DFT results

NbSnPb₂O₆ (space group P4/mmm), at a pressure of 9 GPa by revPBE -> volume 13.7 A^3/atom
FeMnLaGe₂ (space group I4̄m2) by PBE -> volume 18.0 A^3/atom
WAlN₂ (space group P3̄m1) by PET-OMat-S (machine-learned potential) -> volume 9.4 A^3/atom
tetragonal ZrOS by PBE -> volume 13.9 A^3/atom; vs experiment: ZrOS (P213): volume 15.40 Å³/atom (diffraction)
Al₅CuNi₄ (space group P4/m) by TPSS -> volume 12.0 A^3/atom
Ni₂Co₃Si₁₀ (space group R3̄m), -4.5% biaxial strain parallel to (112̄0) by LDA -> volume 11.7 A^3/atom
CdMg₂Cu₃Sb₄ (space group P4̄2m), at a pressure of 4 GPa by CHGNet 0.3.0 (machine-learned potential) -> volume 23.7 A^3/atom
Mg3Zn2O5 (space group I4/mmm) by PBEsol -> volume 9.5 A^3/atom